DFT results

[DFT (PBEsol)] EuGe3Pt (I4mm): net magnetic moment μ = 1.36 μ_B/atom; vs measured: saturation moment per atom = 1.3 μB (BaNiSn3-type tetragonal, single crystal, in a saturating field, 1.85 K, magnetisation)
[DFT (PBEsol)] Fe3Pt2Rh (P3m1): net magnetic moment μ = 1.38 μ_B/atom